Simulation summary

HSE06 run on B20 osmium monosilicide finished: volume per atom = 13 Å3/atom; vs experimental value: volume = 13.22 Å³/atom (diffraction)
HSEsol run on L12 YPt3 [#221] finished: volume per atom = 17 Å3/atom; vs experimental value: volume = 16.93 Å³/atom (diffraction)
PBEsol run on Ti2Ag [#139] finished: volume per atom = 17 Å3/atom
LDA run on bismuth zinc oxyborate [#32] finished: volume per atom = 12 Å3/atom; vs experimental value: volume = 12.13 Å³/atom (293 K, diffraction)
PBEsol run on tetragonal spinel lithium zinc niobate [#95] finished: volume per atom = 11 Å3/atom; vs experimental value: volume = 11.09 Å³/atom (diffraction)
MS2 run on hafnium germanate [#88] finished: volume per atom = 10 Å3/atom; vs experimental value: volume = 10.34 Å³/atom (diffraction)
revPBE run on chromium heminitride [#162] finished: volume per atom = 10 Å3/atom; vs experimental value: volume = 9.97 Å³/atom (diffraction)
MACE-MPA-0 (a learned potential that was trained on PBE), at its own relaxed structure and not DFT's run on wurtzite magnesium telluride finished: volume per atom = 34 Å3/atom; vs experimental value: volume = 33.00 Å³/atom (diffraction)
HSE06 run on Ba6BiB3S12 [#14] finished: volume per atom = 26 Å3/atom; vs experimental value: volume = 25.68 Å³/atom (293 K, diffraction)
rev-vdW-DF2 run on AlB2-type NbB2 [P6/mmm] finished: volume per atom = 9 Å3/atom
r²SCAN+U, at 300 K with vibrations run on gamma-dinickel orthosilicate finished: volume per atom = 9 Å3/atom; vs experimental value: volume = 9.30 Å³/atom (296 K, diffraction)
vdW-DF3-opt2 run on hexagonal vanadium diboride finished: volume per atom = 8 Å3/atom; vs experimental value: volume = 7.93 Å³/atom (295 K, diffraction)
vdW-DF3-opt2 run on δ-vanadium(III) nitride finished: volume per atom = 9 Å3/atom; vs experimental value: volume = 8.79 Å³/atom (diffraction)
revTPSS run on rhombohedral arsenic finished: volume per atom = 21 Å3/atom; vs experimental value: volume = 21.52 Å³/atom (299 K, diffraction)
BLYP run on rock-salt RbF [Fm-3m] finished: volume per atom = 24 Å3/atom; vs experimental value: volume = 22.43 Å³/atom (diffraction)
SCAN run on 3R-silver indium oxide finished: volume per atom = 15 Å3/atom; vs experimental value: volume = 14.63 Å³/atom (diffraction)
BLYP run on iron(III) oxychloride [#59] (remark: it relaxed far from the starting structure) finished: volume per atom = 26 Å3/atom; vs experimental value: volume = 16.47 Å³/atom (diffraction)
optB86b-vdW run on layered lithium cobaltate finished: volume per atom = 8 Å3/atom; vs experimental value: volume = 8.04 Å³/atom (298 K, diffraction)
MS2 run on CeN [Fm-3m] finished: volume per atom = 16 Å3/atom; vs experimental value: volume = 15.73 Å³/atom (diffraction)
r2SCAN run on titanium tin carbide MAX phase finished: volume per atom = 15 Å3/atom
optB86b-vdW run on Lu5In3 [P63/mcm] finished: volume per atom = 26 Å3/atom
optB86b-vdW run on β-tripotassium hexafluoroaluminate finished: volume per atom = 15 Å3/atom
rVV10 run on hexagonal dipraseodymium trioxide finished: volume per atom = 16 Å3/atom; vs experimental value: Pr2O3 (P321): volume = 15.40 Å³/atom (diffraction)
rev-vdW-DF2 run on diiridium trisulfide [#60] finished: volume per atom = 16 Å3/atom